Computed values

[DFT-r2SCAN] SrNi2As2O8 (R-3), neutral O-site vacancy (VO) (4-fold site), 52 atoms/cell: max. displacement of host atoms = 0.214 Å
[AM05] chalcopyrite CuBS2, Ni substitutional on B (NiB), 1 out of 10 (remark: doubtful: the moment doesn't fit the electron count, so bands are partly filled on this k-mesh): total spin moment per cell = 2.554 μ_B, maximum site-projected spin moment = 1.001 μ_B
[DFT-PBEsol] FeZn2(110) surface (I4/mmm), thickness t = 7.3 Å: net magnetic moment μ = 0.78 μ_B/atom
[optB88-vdW] Ta2Sn2S7Se (P3m1), Sb substitutional on S (SbS) (site 1 of 7), 1 out of 28 (remark: doubtful: it includes the strain energy of another functional's geometry): ΔE_sub = 2.02 eV
[DFT-r2SCAN] Pd4Au5 (I4/mmm), (100) surface, 8.5 Å film: work function Φ = 4.96 eV
[DFT (LDA)] Sr2CaIn2As4 (C2/m): calculated band-gap energy = 0.00 eV
[PBEsol+DMFT] MoVS2Se2 (Pm), neutral Se-site vacancy (v_Se) (site 1 of 4), 24 atoms/cell: largest long-lived d-shell local moment in the paramagnetic state = 0.313 μ_B, maximum equal-time d-shell moment = 1.851 μ_B
[DFT-PBEsol] In3AlN3P(010) surface (Cm), thickness t = 10.7 Å: surface energy γ = 1.13 J/m2
[AM05] SrMg2PtSi (I4mm), Au substituting for Pt, 1 in 5: DOS within ~0.4 eV of EF = 0.428 states/eV per atom
[DFT-HSE06] Na3LiWO5(010) surface (P-1), thickness t = 11.4 Å: IP = 5.35 eV
[DFT-PBEsol] Fe2Co2Ge, thin (0001)-oriented layer, slab thickness of about 12 Å, surface indexed in the ordered cell: work function Φ = 4.22 eV
[DFT-HSE06] FePtCu2(110) surface (P4mm), thickness t = 3.8 Å: work function Φ = 4.83 eV
[r2SCAN-L] Ti2Ru (I4/mmm), Mo substitutional on Ti (MoTi), 1 out of 18 (remark: doubtful: it includes the strain energy of another functional's geometry): ΔE_sub = 0.27 eV
[DFT-HSE06] SrSn2Te3 (P-3m1), (11-20) surface, 6.8 Å film: CBM depth below vacuum = 3.66 eV
[HSE06+D3(BJ)] CaB2N4H16 (C2/m), Cd substitutional on B (CdB), 1 out of 6: calculated largest energy gap near the Fermi level = 2.697 eV, calculated HOMO-LUMO gap = 2.344 eV, total spin moment per cell = 1 μ_B, maximum site-projected spin moment = 0.191 μ_B
[DFT (LDA)] ilmenite-type ZnTiO3 (R-3), Ni substitutional on Zn (NiZn), with 12.5% nickel: total spin moment per cell = 2.003 μ_B, maximum site-projected spin moment = 1.473 μ_B
[DFT-r2SCAN] YIr4Ga6(001) surface (I-42m), thickness t = 4.6 Å: calculated band-gap energy = 0.00 eV
[PET-MAD-S 1.6 (machine-learned potential)] Sc2VAsO8 (I-4m2): isotropic shear modulus μ (Hill approximation) = 63.49 GPa, isotropic Young's modulus in the Voigt–Reuss–Hill (VRH) scheme = 167.6 GPa, maximum phonon frequency at Γ (simulation cell) = 918.0 1/cm, ΔH_mix relative to ScVO4 (I41/amd) and ScAsO4 (I41/amd) = -3.191 meV per atom, Poisson's ratio (Voigt–Reuss–Hill average) = 0.320, polycrystalline P-wave velocity = 7.671 km/s
[DFT-r2SCAN] Mn2AsSb (P-6m2), (11-20) surface, 3.7 Å film: surface energy γ = 0.58 J/m2
[optPBE-vdW] Mg2Y3Au2AgIn(110) surface (Amm2), thickness t = 3.8 Å: work function Φ = 3.47 eV
[PBEsol+SOC] Np2NSb(11-20) surface (R-3m), thickness t = 6.7 Å: DOS within ~0.2 eV of EF = 2.583 states/eV per atom, maximum site-projected spin moment = 3.408 μ_B, maximum absolute local orbital moment = 2.769 μ_B
[r2SCAN+rVV10+SOC] MgY2Rh (P4/mmm), Ca substitutional on Mg (CaMg), 1 out of 8 (remark: doubtful: it includes the strain energy of another functional's geometry): ΔE_sub = 0.81 eV
[rev-vdW-DF2] Mg2AuAg, (110) film, about 9 Å thick, with Pd for the outermost Ag (remark: doubtful: the k-mesh, or the interpolation on it, may be too coarse): work function Φ = 4.25 eV
[RS-DDH] Ba3Hf2O7 (I4/mmm), V substituting for Hf, 1 in 4 (remark: doubtful): calculated largest energy gap near the Fermi level = 3.409 eV, total spin moment per cell = 1 μ_B
[MACE-MPA-0 (machine-learned potential)] W2Mo8Cr (C2/m): frequency of the lowest Γ-point optical mode (negative values denote imaginary frequencies) = 113.3 1/cm
[GFN1-xTB (tight binding)] SnSi6C (P3m1), Sb substitutional on Sn (SbSn), 1 out of 4: DOS within ~0.4 eV of EF = 0.294 states/eV per atom
[HSEsol] Y4FeZn3 (P4/mmm): DOS within ~0.4 eV of EF = 0.628 states/eV per atom, spin polarisation of the electronic states near the Fermi level = -4.45 %, maximum site-projected spin moment = 3.364 μ_B
[DFT-HSE06] orthorhombic AgInS2(100) surface, thickness t = 7.0 Å: calculated band-gap energy = 2.14 eV [measured: bulk AgInS2 (Pna21): band gap 1.98 eV (300 K, polarized electroreflectance)]
[SevenNet-0 (machine-learned potential)] CuAl5(101) surface (P4/mmm), thickness t = 5.4 Å: surface energy γ = 0.78 J/m2
[DFT-HSE06] Hf3Zr2C4N (R-3m): DOS within ~0.4 eV of EF = 0.126 states/eV per atom
[r2SCAN+rVV10] Sr3Pb5O8 (Cm): average bond length from Pb to its 4 closest atoms = 2.397 Å, average bond length from Sr to its 4 closest atoms = 2.566 Å
[SevenNet-0 (machine-learned potential)] K2CdGeO4 (I-4) (remark: doubtful: it relaxed to a cell whose proportions differ from the given one's by over 8%): cell volume per atom = 17.7 Å³ per atom